Task: estimate the optB88-vdW result for 2H-tungsten diselenide (at 6 GPa) (remark: without LO-TO splitting).
Answer: maximum zone-center phonon frequency (no LO-TO splitting) 307 cm⁻¹
In the lab, WSe2 (P63/mmc) at ambient pressure shows a highest zone-centre phonon of 310 cm⁻¹ (resonant Raman scattering).

Q: What does SevenNet-0 (machine-learned potential) give for zinc blende SiGe [F-43m] (-1.5% biaxial strain in the (001) plane) (remark: without LO-TO splitting)?
A: The maximum zone-center phonon frequency (no LO-TO splitting) is 336 cm⁻¹.
In experiments on Si0.5Ge0.5 (diamond-type random alloy, Fd-3m), the highest zone-centre phonon is 490 cm⁻¹ (film, 300 K, Raman scattering).

Q: What does PET-OMAD-S (machine-learned potential) give for HgRh₂Na₄Si [R3m] (remark: without LO-TO splitting)?
A: The maximum zone-center phonon frequency (no LO-TO splitting) is 295 cm⁻¹.

Task: estimate the PET-OMat-S+D3(BJ) (machine-learned potential) result for NbGaC₂ [P6₃mc] (remark: without LO-TO splitting).
Answer: maximum zone-center phonon frequency (no LO-TO splitting) 787 cm⁻¹

Q: What does PW91 give for AlB2-type hafnium diboride [P6/mmm] (remark: without LO-TO splitting)?
A: The maximum zone-center phonon frequency (no LO-TO splitting) is 794 cm⁻¹.

Task: estimate the MACE-MPA-0 (machine-learned potential) result for Y2ScGaN4 [R3m] (remark: without LO-TO splitting).
Answer: maximum zone-center phonon frequency (no LO-TO splitting) 567 cm⁻¹

Q: What does PET-MAD-S 1.6 (machine-learned potential) give for a sheet of BSb (boron antimonide) (remark: without LO-TO splitting)?
A: The maximum zone-center phonon frequency (no LO-TO splitting) is 637 cm⁻¹.

Task: estimate the r2SCAN meta-GGA result for LiIn [Pm-3m] (remark: without LO-TO splitting).
Answer: maximum zone-center phonon frequency (no LO-TO splitting) 301 cm⁻¹

Q: What does DFT (PBE) give for NiAs₂ (nickel diarsenide) [Pa-3] (on the lattice of PtAs2) (remark: without LO-TO splitting)?
A: The maximum zone-center phonon frequency (no LO-TO splitting) is 210 cm⁻¹.

Q: What does vdW-DF-cx give for LaAu₃ [Fm-3m] (on the lattice of Mg3La) (remark: without LO-TO splitting)?
A: The maximum zone-center phonon frequency (no LO-TO splitting) is 94 cm⁻¹.

Q: What does PET-OMAD-S (machine-learned potential) give for TiZnSb₂ [R3m] (remark: without LO-TO splitting)?
A: The maximum zone-center phonon frequency (no LO-TO splitting) is 257 cm⁻¹.

Task: estimate the DFT (PBE) result for tetragonal lanthanum dicarbide (at 8 GPa) (remark: without LO-TO splitting).
Answer: maximum zone-center phonon frequency (no LO-TO splitting) 1665 cm⁻¹

Task: estimate the PET-MAD-S 1.6 (machine-learned potential) result for Cd₂SnTe₃ [I4/mmm] (remark: without LO-TO splitting).
Answer: maximum zone-center phonon frequency (no LO-TO splitting) 119 cm⁻¹

Q: What does DFT (PBEsol) give for HfZrO₄ (HZO) [P-4m2] (+3.6% uniaxial strain along [001]) (remark: without LO-TO splitting)?
A: The maximum zone-center phonon frequency (no LO-TO splitting) is 660 cm⁻¹.

Q: What does SevenNet-l3i5 (machine-learned potential) give for TiMoN2 [Pmm2] (remark: without LO-TO splitting)?
A: The maximum zone-center phonon frequency (no LO-TO splitting) is 571 cm⁻¹.

Task: estimate the MACE-MPA-0 (machine-learned potential) result for zinc blende mercury telluride (-0.8% uniaxial strain along [110]) (remark: without LO-TO splitting).
Answer: maximum zone-center phonon frequency (no LO-TO splitting) 97 cm⁻¹
In experiments on HgTe (zinc blende, F-43m), the highest zone-centre phonon is 116 cm⁻¹ (film, 1.5 K, resonant Raman scattering).

Task: estimate the MACE-MPA-0 (machine-learned potential) result for Fe3SSe2 [P63/mmc] (remark: doubtful: it relaxed to a cell whose proportions differ from the given one's by over 8%; without LO-TO splitting).
Answer: maximum zone-center phonon frequency (no LO-TO splitting) 381 cm⁻¹

Task: estimate the DFT (PBEsol) result for PbZrO₃ (lead zirconate) [Amm2] (at 6 GPa) (remark: without LO-TO splitting).
Answer: maximum zone-center phonon frequency (no LO-TO splitting) 601 cm⁻¹

Task: estimate the PET-OMat-S (machine-learned potential) result for Ag₂SeS [R-3m] (remark: without LO-TO splitting).
Answer: maximum zone-center phonon frequency (no LO-TO splitting) 203 cm⁻¹

Q: What does GFN1-xTB (tight binding) give for w-boron nitride [P6₃mc] (+1% biaxial strain in the (10-10) plane) (remark: without LO-TO splitting)?
A: The maximum zone-center phonon frequency (no LO-TO splitting) is 1023 cm⁻¹.
In the lab, unstrained BN (hexagonal layered (h-BN), P63/mmc) shows a highest zone-centre phonon of 1365 cm⁻¹ (powder, Raman spectroscopy).

Q: What does DFT (PBE) give for ZnCaO₂ [P3m1] (remark: without LO-TO splitting)?
A: The maximum zone-center phonon frequency (no LO-TO splitting) is 499 cm⁻¹.

Task: estimate the GFN1-xTB (tight binding) result for rutile titanium dioxide (-2% uniaxial strain along [001]) (remark: without LO-TO splitting).
Answer: maximum zone-center phonon frequency (no LO-TO splitting) 666 cm⁻¹
When unstrained TiO2 (rutile, P42/mnm) is measured, the highest zone-centre phonon is 826 cm⁻¹ (Raman-active B2g mode).

Q: What does PET-OMat-S (machine-learned potential) give for CuAuLi₄Sb₂ [R3m] (remark: without LO-TO splitting)?
A: The maximum zone-center phonon frequency (no LO-TO splitting) is 357 cm⁻¹.

Q: What does MACE-MPA-0 (machine-learned potential) give for Li₃YBr₆ (lithium yttrium bromide) [Fm-3m] (remark: without LO-TO splitting)?
A: The maximum zone-center phonon frequency (no LO-TO splitting) is 219 cm⁻¹.

Q: What does vdW-DF-C09 give for 1T-niobium ditelluride [P-3m1] (-1.5% biaxial strain in the (0001) plane) (remark: without LO-TO splitting)?
A: The maximum zone-center phonon frequency (no LO-TO splitting) is 263 cm⁻¹.
Measurements on unstrained NbTe2 (monoclinic distorted 1T, C2/m) find a highest zone-centre phonon of 254.1 cm⁻¹ (Raman spectroscopy).

Q: What does PBE+D3 give for a sheet of Ga2SeS (remark: without LO-TO splitting)?
A: The maximum zone-center phonon frequency (no LO-TO splitting) is 331 cm⁻¹.

Task: estimate the PET-OMat-S (machine-learned potential) result for GaCr₂As [P2₁] (remark: without LO-TO splitting).
Answer: maximum zone-center phonon frequency (no LO-TO splitting) 294 cm⁻¹

Q: What does rev-vdW-DF2 give for B₂CSe [P3m1] (remark: without LO-TO splitting)?
A: The maximum zone-center phonon frequency (no LO-TO splitting) is 952 cm⁻¹.

Task: estimate the MACE-MPA-0 (machine-learned potential) result for rock salt hafnium carbide (remark: without LO-TO splitting).
Answer: maximum zone-center phonon frequency (no LO-TO splitting) 387 cm⁻¹

Task: estimate the CHGNet 0.3.0 (machine-learned potential) result for α-rhombohedral boron (remark: without LO-TO splitting).
Answer: maximum zone-center phonon frequency (no LO-TO splitting) 1041 cm⁻¹

Q: What does SevenNet-l3i5 (machine-learned potential) give for Ni₃Nb₄P₈ [P-4m2] (remark: without LO-TO splitting)?
A: The maximum zone-center phonon frequency (no LO-TO splitting) is 432 cm⁻¹.

Task: estimate the DFT (PBEsol) result for wurtzite gallium antimonide [P6₃mc] (+2% biaxial strain in the (10-10) plane, other dimensions held) (remark: without LO-TO splitting).
Answer: maximum zone-center phonon frequency (no LO-TO splitting) 213 cm⁻¹
Experiment gives unstrained GaSb (zinc blende, F-43m) a highest zone-centre phonon of 225.6 cm⁻¹ (Raman scattering).